First-principles data

## GaLiO2 (space group P4/mmm, No. 123), (110) face, 6.4-Å-thick slab
HSE06@PBE results
calculated smallest direct gap: 2.402 eV
experiment: bulk GaLiO2 (Pna21): band gap 5.6 eV (powder, optical band gap)